DFT results

## GaAl2N3 [I4/mmm], +1% uniaxial strain along [100]
PBEsol results
cell length c: 12.29 Å
density: 5.243 g cm⁻³
mean nearest-neighbor separation: 2.025 Å
distance from gallium to the closest atom in its first coordination shell: 2.066 Å
largest Ga–ligand distance in the first coordination shell: 2.081 Å
mean transverse strain ε$_{trans}$: -0.176 %

## LiPN$_{2}$ [I$\bar{4}$2d], +2% uniaxial strain along [100]
PBEsol results
cell length c: 7.156 Å
density: 2.914 g cm⁻³
mean nearest-neighbor separation: 1.759 Å
distance from lithium to the closest atom in its first coordination shell: 2.104 Å
largest Li–ligand distance in the first coordination shell: 2.106 Å
mean transverse strain ε$_{trans}$: -0.461 %
expt.: unstrained LiPN2 (I-42d): a = 4.575, c = 7.118 Å (quoted from Schnick and Luecke)

## AlBN$_{2}$ [P3m1], +1.2% biaxial strain in the (10-10) plane
PBEsol results
cell length c: 4.725 Å
density: 3.270 g cm⁻³
mean nearest-neighbor separation: 1.643 Å
distance from nitrogen to the closest atom in its first coordination shell: 1.528 Å
largest N–ligand distance in the first coordination shell: 1.912 Å
lattice strain Δd/d$_{0}$ of the (10$\bar{1}$0) planes: -0.728 %

## ordered Sc$_{0.5}$Al$_{0.5}$N [P$\bar{4}$m2], +1.5% biaxial strain in the (100) plane
PBEsol results
cell length c: 4.718 Å
density: 3.305 g cm⁻³
mean nearest-neighbor separation: 1.977 Å
distance from aluminum to the closest atom in its first coordination shell: 1.935 Å
largest Al–ligand distance in the first coordination shell: 1.958 Å
lattice strain Δd/d$_{0}$ of the (100) planes: -0.981 %

## ordered Mg$_{0.5}$Zn$_{0.5}$O [R$\bar{3}$m], +1.6% uniaxial strain along [1-100]
PBEsol results
cell length c: 14.57 Å
density: 5.259 g cm⁻³
mean nearest-neighbor separation: 2.107 Å
distance from oxygen to the closest atom in its first coordination shell: 2.100 Å
largest O–ligand distance in the first coordination shell: 2.175 Å
mean transverse strain ε$_{trans}$: -0.410 %

## boron nitride (BN) [P$\bar{6}$m2], -4.5% biaxial strain in the (0001) plane
rev-vdW-DF2 results
remark: doubtful
cell length c: 6.501 Å
expt.: unstrained BN (α-BN, graphite type, P-6m2): a = 2.504, c = 6.674 Å

## zinc bromide (ZnBr$_{2}$) [R$\bar{3}$m]
r2SCAN+D3(BJ) results
remark: doubtful
cell length c: 18.62 Å
expt.: a = 3.92, c = 18.73 Å (CdCl2 type)

## PbGaGeH [P3m1]
r2SCAN results
remark: doubtful
cell length c: 5.083 Å

## CaC2-type barium peroxide, at 7.5 GPa
PBEsol results
remark: doubtful
cell length c: 6.569 Å
expt.: BaO2 (I4/mmm) at ambient pressure: a = 3.811, c = 6.822 Å (diffraction)

## rhombohedral MgCuO₂ [R3m, #160]
r2SCAN results
remark: doubtful
cell length c: 15.58 Å

## YGa$_{2}$ intermetallic [P6/mmm]
PBEsol results
cell length c: 4.038 Å
density: 6.263 g cm⁻³
mean nearest-neighbor separation: 2.648 Å
expt.: a = 4.197, c = 4.094 Å (polycrystal, powder X-ray diffraction)

## Al3PAs2 [P3m1], +1% biaxial strain in the (10-10) plane
PBEsol results
cell length c: 9.823 Å
density: 3.233 g cm⁻³
mean nearest-neighbor separation: 2.422 Å
distance from aluminum to the closest atom in its first coordination shell: 2.389 Å
largest Al–ligand distance in the first coordination shell: 2.477 Å
lattice strain Δd/d$_{0}$ of the (10$\bar{1}$0) planes: -0.683 %

## beryllium zinc sulfide (BeZnS$_{2}$) [P$\bar{4}$m2], -2.4% uniaxial strain along [100]
PBEsol results
cell length c: 5.216 Å
density: 3.507 g cm⁻³
mean nearest-neighbor separation: 2.158 Å
distance from zinc to the closest atom in its first coordination shell: 2.288 Å
largest Zn–ligand distance in the first coordination shell: 2.294 Å
mean transverse strain ε$_{trans}$: 0.609 %

## KO3Br [R3m], +1.2% biaxial strain in the (0001) plane
r2SCAN results
remark: doubtful
cell length c: 8.082 Å
expt.: unstrained KO3Br (R3m): a = 6.014, c = 8.156 Å

## 2H-SiC [P63mc], +3% biaxial strain in the (10-10) plane
PBEsol results
cell length c: 5.198 Å
density: 3.064 g cm⁻³
mean nearest-neighbor separation: 1.894 Å
distance from silicon to the closest atom in its first coordination shell: 1.894 Å
largest Si–ligand distance in the first coordination shell: 1.946 Å
lattice strain Δd/d$_{0}$ of the (10$\bar{1}$0) planes: -0.906 %
expt.: unstrained SiC (2H wurtzite, P63mc): a = 3.079, c = 5.053 Å (single crystal, X-ray diffraction), density 3.2 g/cm³ (single crystal, X-ray density, X-ray diffraction)

## AlB2-type zirconium diboride, -0.5% biaxial strain in the (10-10) plane
PBEsol results
cell length c: 3.488 Å
density: 6.251 g cm⁻³
mean nearest-neighbor separation: 2.049 Å
distance from boron to the closest atom in its first coordination shell: 1.815 Å
largest B–ligand distance in the first coordination shell: 1.826 Å
lattice strain Δd/d$_{0}$ of the (10$\bar{1}$0) planes: 0.166 %
expt.: unstrained ZrB2 (P6/mmm): density 6.1 g/cm³ (pore-free); unstrained ZrB2 (hexagonal, P6/mmm): a = 3.169, c = 3.53 Å

## PbHgO2 [R-3m]
PBEsol results
remark: doubtful
cell length c: 19.49 Å

## cristobalite-type boron phosphate [I$\bar{4}$], +3% biaxial strain in the (100) plane
PBEsol results
cell length c: 6.874 Å
density: 2.590 g cm⁻³
mean nearest-neighbor separation: 1.485 Å
distance from oxygen to the closest atom in its first coordination shell: 1.468 Å
largest O–ligand distance in the first coordination shell: 1.545 Å
lattice strain Δd/d$_{0}$ of the (100) planes: 0.013 %
expt.: BPO4 (tetragonal, I-4): density 2.807 g/cm³ (X-ray density, hydrothermally grown); unstrained BPO4 (I-4): a = 4.345, c = 6.641 Å (powder, 295 K, X-ray diffraction)

## LiNiBC [P4/nmm]
PBEsol results
remark: doubtful
cell length c: 7.497 Å

## tetragonal PbTiO3 [P4mm], at 8 GPa
PBEsol results
remark: doubtful
cell length c: 3.929 Å
relative volume variation: -7.019 %
expt.: PbTiO3 (tetragonal perovskite, P4mm) at ambient pressure: a = 3.903, c = 4.154 Å (293 K)

## strontium nitride hydride (Sr$_{2}$NH) [R$\bar{3}$m], +1.2% uniaxial strain along [11-20]
PBEsol results
cell length c: 18.67 Å
density: 4.094 g cm⁻³
mean nearest-neighbor separation: 2.616 Å
distance from nitrogen to the closest atom in its first coordination shell: 2.557 Å
largest N–ligand distance in the first coordination shell: 2.575 Å
mean transverse strain ε$_{trans}$: -0.269 %

## rhenium diboride (ReB$_{2}$) [R$\bar{3}$m]
PBEsol results
remark: doubtful
cell length c: 20.93 Å

## platinum telluride (PtTe) [P4$_{2}$/mmc]
PBEsol results
remark: doubtful
cell length c: 6.756 Å
density: 10.26 g cm⁻³

## germanium carbide (GeC) [R$\bar{3}$m], +2% uniaxial strain along [1-100]
PBEsol results
cell length c: 16.37 Å
density: 5.613 g cm⁻³
mean nearest-neighbor separation: 1.783 Å
distance from germanium to the closest atom in its first coordination shell: 2.008 Å
largest Ge–ligand distance in the first coordination shell: 2.025 Å
mean transverse strain ε$_{trans}$: -0.259 %